* Ni3GeN (Cmcm, No. 63): DFT-PBEsol energy of formation -0.05 eV/atom
* Ca2HfO4 (Pbca), (001) surface: DFT-r2SCAN ionization energy 4.83 eV
* anatase-type zirconium oxide: DFT-r2SCAN mean linear thermal expansion at 300 K in the full quasi-harmonic approximation by r2SCAN 1.9 10⁻⁶/K, share of the positive part of the expansion at 300 K that modes with a negative Grüneisen parameter cancel, by r2SCAN 50 %; vs measured: ZrO2 (phase not stated): linear thermal expansion coefficient 10 10⁻⁶/K (technical ceramic)
* ordered Mg0.2Hg0.8Te0.2Se0.8 (I-4, No. 82): r2SCAN+rVV10 density 7.17 g/cm³, energy above competing phases 35 meV/atom, cohesive energy 2.25 eV/atom
* YPt4Zn (F-43m), (111) surface: DFT-PBEsol surface energy 1.64 J/m2
* CuTaO3 (R-3c): DFT-HSE06 calculated least direct gap 2.14 eV; vs measured: band gap 2.23 eV (powder, diffuse reflectance)
* Ti6Ru6OsAl (C2/m), (201) surface: DFT-r2SCAN work function 3.98 eV
* ScNiAs (Pnma), (210) surface: DFT-r2SCAN (remark: on (210), with the saddle 0.03 eV below the gas) barrier to splitting gaseous NH3 in r2SCAN 0.00 eV